{"formula": "monoclinic niobium pentabromide", "sg": "No. 12", "xc": "DFT-HSE06", "calculated direct band gap [eV]": 2.46}
{"formula": "cotunnite-type strontium chloride", "sg": "No. 62", "xc": "DFT-HSE06", "calculated direct band gap [eV]": 6.73, "experiment": "SrCl2 (Fm-3m): band gap = 7.5 eV"}
{"formula": "orthorhombic PbGeS2", "sg": "No. 26", "xc": "DFT-HSE06", "calculated direct band gap [eV]": 1.81}
{"formula": "β-calcium nitride", "xc": "DFT-HSE06", "calculated direct band gap [eV]": 1.82, "experiment": "Ca3N2 (α, anti-bixbyite, Ia-3): band gap = 1.55 eV"}
{"formula": "PrO(NO3)", "sg": "Pcca", "xc": "DFT-HSE06", "remark": "4f levels left out", "calculated direct band gap [eV]": 4.48}
{"formula": "Ba5(AsO4)3Cl", "sg": "P63/m", "xc": "DFT-r2SCAN", "calculated direct band gap [eV]": 5.06}
{"formula": "hexagonal arsenic triiodide", "sg": "No. 194", "xc": "DFT-HSE06", "calculated direct band gap [eV]": 2.35}
{"formula": "trigonal GST", "sg": "No. 156", "xc": "DFT-HSE06", "calculated direct band gap [eV]": 0.36, "experiment": "Ge2Sb2Te5 (hexagonal, P-3m1): optical gap = 0.5 eV"}
{"formula": "HfMo2O8", "sg": "P-3m1", "xc": "DFT-HSE06", "calculated direct band gap [eV]": 4.87}
{"formula": "rhombohedral Sn3(PO4)F3", "sg": "No. 146", "xc": "DFT-HSE06", "calculated direct band gap [eV]": 4.77, "experiment": "optical gap = 4.31 eV (at room temperature, by diffuse reflectance, on a powder)"}
{"formula": "orthorhombic Rb2PbO3", "sg": "No. 36", "xc": "DFT-HSE06", "calculated direct band gap [eV]": 2.82}
{"formula": "hexagonal GaSeBr", "sg": "No. 186", "xc": "HSE06+D3", "calculated direct band gap [eV]": 2.70, "calculated density [g/cm³]": 4.77, "energy relative to competing phases [meV atom⁻¹]": 12, "experiment": "GaSeBr (phase not stated): density = 3.96 g/cm³"}
{"formula": "NaGaTe2", "sg": "I4/mcm", "xc": "DFT-HSE06", "calculated direct band gap [eV]": 1.04}
{"formula": "Pb3SnS4", "sg": "Pm", "xc": "r²SCAN+rVV10", "calculated direct band gap [eV]": 1.46}
{"formula": "rhombohedral NaCaSbTe3", "sg": "No. 161", "xc": "DFT-r2SCAN", "calculated direct band gap [eV]": 1.19}
{"formula": "tetragonal Ba3Sn2O7", "sg": "No. 139", "xc": "DFT-HSE06", "calculated direct band gap [eV]": 3.87}